First-principles data

crystal, symmetry, system, method, remark, result, expt.
InAu₄, "Imma, #74", -, PET-OMat-S (machine-learned potential), -, lowest optical phonon at the zone centre (negative if imaginary) 11.67 cm⁻¹, -
LiO₂Cl, "P4₂/ncm, #138", -, HSE06+D3(BJ), -, theoretical smallest direct gap 4.305 eV, -
C₈H₇NO₂, "P2₁, #4", -, HSE06+D3, -, theoretical smallest direct gap 3.565 eV, -
Ba₂Ca₂SbBiS, "I4mm, #107", -, HSE, -, theoretical band gap 1.08 eV, -
CoReAs2, P63/mmc, -, r2SCAN-L, -, volume 15.0 Å³ per atom, -
CsCN₅O₂, "Cc, #9", -, SevenNet-0 (machine-learned potential), -, volume 19.0 Å³ per atom, -
Pt₁₀TiTa, "C2/m, #12", -, SevenNet-l3i5 (machine-learned potential), -, volume 15.7 Å³ per atom, -
Na3Li3Zn2NiO6, P31m, -, GGA-PBEsol, "doubtful: the average over energy may be far from the value at the Fermi level itself, and can even change the other way", density of states within about 0.4 eV of the Fermi level 0.256 states/eV per atom, -
CdPbSe₂, "P3m1, #156", -, MACE-MPA-0 (machine-learned potential), -, elastic constant C11 37.91 GPa; elastic constant C12 23.35 GPa; elastic constant C13 24.42 GPa; elastic constant C33 50.52 GPa; elastic constant C44 -6.43 GPa, -
Hf2CoNi3Si4, Cm, +1.5% shear strain between [001] and [010], DFT-LDA, -, density of states within about 0.2 eV of the Fermi level 0.684 states/eV per atom, -
C5H5N3O, P-1, at 2 GPa, r2SCAN+D3(BJ), without LO-TO splitting, highest zone-center phonon frequency 3578 cm⁻¹, -
Al₅Co₄Pt, "P4/m, #83", -, r²SCAN, -, net magnetic moment 0.19 μB per atom, -
S, P3221, +1% uniaxial strain along [0001], rev-vdW-DF2, doubtful: it relaxed to a cell whose proportions differ from the given one's by over 8%, "energy relative to the unstrained cell 0.901 meV/atom; uniaxial stress, positive in tension 1.215 GPa", -
C₁₀H₁₀Cl₂HgN₆O₂, "P1̄, #2", at 0.5 GPa, HSE06+D3, -, volume 10.9 Å³ per atom, "C10H10Cl2HgN6O2 (P-1) at ambient pressure: volume 11.54 Å³/atom (298 K, diffraction)"
Ga₃Zn₄AgY₂, "P4̄m2, #115", -, GGA-PBEsol, without LO-TO splitting, highest zone-center phonon frequency 264 cm⁻¹, -
ZnAgCu₃, "C2/c, #15", -, r²SCAN, -, mean distance from the Ag site to its 12 nearest neighbours 2.655 Å, -
CuPdCa₂P₂, "P6̄m2, #187", -1% biaxial strain in the (0001) plane, HSE, -, density of states within about 0.2 eV of the Fermi level 0.131 states/eV per atom, -
BiCa₈SbTe₄Br₂, "C222, #21", -, GLLB-SC, -, theoretical smallest direct gap 1.763 eV, -
MoTi₃Si₄, "Pmmm, #47", -, SOGGA, -, density of states within about 0.2 eV of the Fermi level 0.591 states/eV per atom, -
Bi₂CdO₆, "C2/m, #12", -, r²SCAN, -, density 8.900 g/cm³; mean distance to the nearest neighbour 2.141 Å; lattice constant a 12.73 Å; lattice constant b 3.518 Å; lattice constant c 5.686 Å; β of the conventional cell 113.4 °, -
L12-ordered Pt₃Co, -, "+1.5% uniaxial strain along [110], other dimensions held", r²SCAN, -, mean distance to the nearest neighbour 2.738 Å; shortest distance from Co to its first shell of neighbours 2.738 Å; longest distance from Co to its first shell of neighbours 2.779 Å, -
In₃Pu, "Pm3̄m, #221", -, LDA (VWN), not the ground state, mean Fermi velocity 1.485 10⁵ m/s, -
SrCa2Pt9, R-3m, -, MACE-MPA-0 (machine-learned potential), -, lowest optical phonon at the zone centre (negative if imaginary) 52.07 cm⁻¹, -
AlCu₃Ag₄, "I4/mmm, #139", +3.6% uniaxial strain along [001], r2SCAN+rVV10, -, density of states within about 0.2 eV of the Fermi level 0.274 states/eV per atom, -